Computed values

DFT-LDA run on Ge₄S₂SeTe (space group Pm) finished: computed minimum direct energy gap = 0.418 eV
GW (G0W0@PBE) run on h-BN, uniaxially strained by +1.6% along [112̄0], zero transverse strain finished: computed minimum direct energy gap = 5.021 eV; vs lab value: BN (hexagonal (layered), P63/mmc): smallest direct gap 6.42 eV (film, 300 K, photocurrent excitation spectroscopy)
r2SCAN meta-GGA run on rhombohedral GeTe, under biaxial strain of +1.6% in the (112̄0) plane finished: computed minimum direct energy gap = 0.902 eV
PBE+D3(BJ) run on BiBr₃ (space group P3̄1m) finished: computed minimum direct energy gap = 2.590 eV
GFN1-xTB (tight binding) run on MoWS₂Se₂ (space group P3̄m1), -1% uniaxial deformation along [11̄00] (remark: doubtful: it relaxed to a cell whose proportions differ from the given one's by over 8%) finished: computed minimum direct energy gap = 1.315 eV; vs lab value: MoWS2Se2 (alloy, P63/mmc): optical gap 1.74 eV (nanostructure, UV-Vis absorbance)
GLLB-SC run on Cd2ZnSe3 (space group I-4m2) finished: computed minimum direct energy gap = 1.528 eV; vs lab value: Cd2ZnSe3 (alloy, P63mc): band gap 1.99 eV (295 K, photoluminescence)
HSEsol run on SnAg₂BaTe₄ (space group Cmm2), at 4 GPa (remark: doubtful: the step to a band edge, which was taken from another method's bands, may not hold here) finished: computed minimum direct energy gap = 0.576 eV
HSE06 hybrid DFT run on monoclinic SnCu₂S₃ (remark: doubtful: the step to a band edge, which was taken from another method's bands, may not hold here) finished: computed minimum direct energy gap = 0.571 eV
GGA-PBE run on Ag2InGaS4 (space group I-4) finished: computed minimum direct energy gap = 0.606 eV
HSE06 hybrid DFT run on wurtzite CdTe (space group P6₃mc) finished: computed minimum direct energy gap = 1.622 eV; vs lab value: CdTe (wurtzite, P63mc): band gap 1.53 eV (nanostructure, micro-photoluminescence)
GGA-PBE run on Ir₄AlLiO₈ (space group F4̄3m) finished: computed minimum direct energy gap = 0.957 eV
GGA-PBEsol run on WTiO₅ (space group Pm), under biaxial strain of +2% in the (001) plane finished: computed minimum direct energy gap = 1.515 eV
LDA (VWN) run on MgK₂H₄ (space group I4/mmm), +3.6% (001) biaxial strain, out-of-plane dimension fixed finished: computed minimum direct energy gap = 3.507 eV
PBE0@PBE run on γ-AlLiO₂, +1.6% (001) biaxial strain, out-of-plane dimension fixed finished: computed minimum direct energy gap = 7.022 eV
GGA-PBEsol run on vacancy-ordered double perovskite TiRb₂Cl₆ (space group Fm3̄m) finished: computed minimum direct energy gap = 2.137 eV
GGA-PBE run on Al₅In₂As₅Sb₂ (space group R3m), +2% (0001) biaxial strain, out-of-plane dimension fixed (remark: doubtful: the gap is so narrow that the bands may be crossed or inverted) finished: computed minimum direct energy gap = 0.112 eV